B3LYP run on Ba2ZrTiO6 (Fm-3m), +0.5% biaxial strain in the (001) plane finished: calculated Eg = 4.19 eV [experiment: unstrained Ba2ZrTiO6 (alloy, Pm-3m): band gap = 3.3 eV (diffuse reflectance)]
HSE06@PBE run on ferroelectric lithium niobate, space group Cc before optimization finished: calculated Eg = 5.45 eV [experiment: band gap = 3.76 eV (powder, diffuse reflectance)]
PBEsol+D3(BJ) run on In2AlAs2Sb (Imm2, #44) (remark: doubtful: the gap is so narrow that the bands may be crossed or inverted) finished: calculated Eg = 0.13 eV
HSE06@PBE run on germanium difluoride (P212121, #19) finished: calculated Eg = 5.02 eV
GGA-PBE run on Cu2AlGaO4 (P-3m1, #164) finished: calculated Eg = 1.20 eV [experiment: CuAl0.5Ga0.5O2 (alloy, R-3m): band gap = 2.84 eV (optical absorption)]
PBE0 run on InAlPAs (Pmm2, #25), ε_biax = -1.2% in the (001) plane finished: calculated Eg = 2.29 eV
GGA-PBEsol run on Hf2Zr3Ti3N8 (P2/m), -4.5% biaxial strain in the (001) plane, other dimensions held finished: calculated Eg = 0.00 eV
GGA-PBE run on ScBAl2N4 (P-42m, #111) finished: calculated Eg = 2.31 eV
PBEsol+U run on zinc-blende ZnS (F-43m) finished: calculated Eg = 2.36 eV [experiment: band gap = 3.67 eV (sphalerite)]
HSE06@PBE run on Li2O (Fm-3m), at 12 GPa finished: calculated Eg = 6.91 eV [experiment: Li2O (Fm-3m) at ambient pressure: band gap = 8.0 eV]
PBEsol+D3(BJ) run on Al2AsSb (R3m, #160), sheared by +2.25% between the [1-100] and [0001] axes finished: calculated Eg = 0.32 eV
HSE run on strontium hafnate (R3m, #160) finished: calculated Eg = 5.31 eV [experiment: SrHfO3 (cubic perovskite, Pm-3m): band gap = 6.1 eV]